CuAu-ordered In0.5Ga0.5P (space group P-4m2), in the InAlP2 lattice by DFT (PBEsol) => computed energy gap 0.71 eV; vs experimental value: unstrained In0.5Ga0.5P (alloy): band gap 1.99 eV (13 K, direct)
PbSi2C2Sn (space group P3m1) by PET-OMat-S (machine-learned potential) (remark: doubtful: it includes the strain energy of another functional's geometry) => E_form 0.08 eV atom⁻¹
AlGa5N6 (space group P3m1), +2.4% (0001) biaxial strain, out-of-plane dimension fixed by MACE-MPA-0 (machine-learned potential) => E_strain 16.73 meV atom⁻¹, mean in-plane normal stress in the tension-positive convention 9.296 GPa
cubic perovskite ZrBaO3, +1.6% [111] uniaxial strain by DFT-LDA (remark: doubtful) => total (electronic + ionic) dielectric constant 58.3; vs experimental value: unstrained ZrBaO3 (Pm-3m): static permittivity 43 (ceramic, at 1 MHz)
rutile (TiO2) by DFT-LDA => Hill-averaged shear modulus G_H 115.3 GPa, VRH Young's modulus 299.3 GPa, energy difference ΔE with respect to the C2/m phase 4.11 meV atom⁻¹; vs experimental value: shear modulus 111 GPa (rutile), Young's modulus 290 GPa (rutile)
hexagonal Ge2Sb2Te5, +2% [1-100] uniaxial strain by PBE0@PBE => computed lowest direct bandgap 0.923 eV; vs experimental value: unstrained Ge2Sb2Te5 (hexagonal, P-3m1): optical gap 0.5 eV
Zr2HfSiO8 (space group Pm) by PBE0@PBE => computed energy gap 5.52 eV
CuLiO (space group I4/mmm) by DFT (PBE) => E_form -1.20 eV atom⁻¹; vs experimental value: formation enthalpy -391.9 kJ/mol (powder, 298 K, oxide melt drop solution calorimetry)
Mo4SSe5Te2 (space group P3m1), +0.8% biaxial strain in the (0001) plane by PBE+D3(BJ) => E_strain 1.501 meV atom⁻¹, mean in-plane normal stress in the tension-positive convention 1.634 GPa
Ag4PdCuSn2 (space group Pm), +1.5% biaxial strain in the (001) plane by DFT (PBEsol) => longest center-to-vertex distance in the Sn coordination polyhedron 3.032 Å, (001) out-of-plane strain -1.597 %
ordered PtNi3Ge0.5Si3.5 (space group Pm), at 10 GPa by r2SCAN meta-GGA => V/N 12.3 Å³ per atom
AuBiAsI (space group R3m) by PBE+D3(BJ) => theoretical density 7.528 g/cm³, average nearest-neighbor distance 2.613 Å, length of lattice vector a 4.145 Å, cell length c 27.03 Å, average nearest-neighbor distance at the 3-coordinate I site 2.849 Å